1. ZrAu2 (I4/mmm), (100) surface, 7.1 Å film: HSE06 (remark: doubtful: it includes the strain energy of another functional's geometry) surface energy 1.9 J/m2
2. iron monoboride (Cmcm, orthorhombic), nickel atom occupying an iron lattice site, 1 in every 12 substituted: PBEsol substitution energy 0.3 eV
3. Co-Cu compound CoCu₄, (0001)-cut slab, film thickness ~10 Å, {111}-oriented with respect to the parent cubic axes, Ag in place of the outermost Cu: PBEsol work function 4.8 eV
4. Sc-Co-In compound Sc₅Co₂In₄ (Pbam, orthorhombic), (1 0 0) slab, film thickness 7.5 Å: r²SCAN+rVV10 work function 3.8 eV
5. zirconium vanadium telluride ZrV₂Te₆ (C2/m, monoclinic), atomically thin sheet, N = 2 layers: HSE06+D3(BJ) (remark: doubtful: the k-mesh, or the interpolation on it, may be too coarse) work function 5.5 eV
6. Y2ZrZn3 (P-3m1), (10-10) surface, 8.4 Å film: r2SCAN density of states within about 0.2 eV of the Fermi level 1.009 states/eV per atom
7. rubidium thallium iodide RbTlI₂ (R-3m, rhombohedral), cadmium atom occupying a thallium lattice site, 1 in every 7 substituted: PBEsol net spin moment of the cell 1 μB, largest spin moment on one atom 0.474 μB
8. Ga-Al compound Ga₇Al₃ (C2/m, monoclinic), (1 0 0) slab, film thickness 7.4 Å: HSE06 density of states within about 0.2 eV of the Fermi level 0.337 states/eV per atom
9. wurtz-stannite Cu₂CdSiS₄, manganese atom occupying a silicon lattice site, 1 in every 4 substituted: LDA net spin moment of the cell 3 μB, largest spin moment on one atom 3.086 μB
10. cotunnite-type manganese(II) fluoride: HSE06 (remark: not the ground state) volume 11 Å³/atom; vs experiment: MnF2 (P42/mnm): volume 13.10 Å³/atom (diffraction)
11. Ge₂Ga₂Bi₂SeS (Pm, monoclinic): HSE06+D3 energy of mixing from GeGaBiSe and GeGaBiS in the P3m1 structure -0.970 meV/atom
12. Pt2Cu, (001) film, about 11 Å thick, with Ni for the outermost Pt: r2SCAN work function 4.5 eV
13. zinc iron selenide Zn₂₅Fe₂Se₂₇ (R3m, rhombohedral), far configuration: GAM (remark: doubtful: it includes the strain energy of another functional's geometry) interaction energy of the pair (negative for attraction) -0.032 eV
14. Mg3Hg2Se5 (I-4m2), Sb substituting for Se (next to 4 Hg), 1 in 25: r²SCAN+rVV10 substitution energy 1.6 eV
15. Nb-Cr-Mn compound Nb₅CrMn₄ (P4/mmm, tetragonal), (1 1 0) slab, film thickness 8.6 Å: HSE06 (remark: doubtful) work function 4.4 eV
16. La-Rh-Ga compound La₃Rh₄Ga₂ (C2/m, monoclinic): r2SCAN density of states within about 0.4 eV of the Fermi level 0.587 states/eV per atom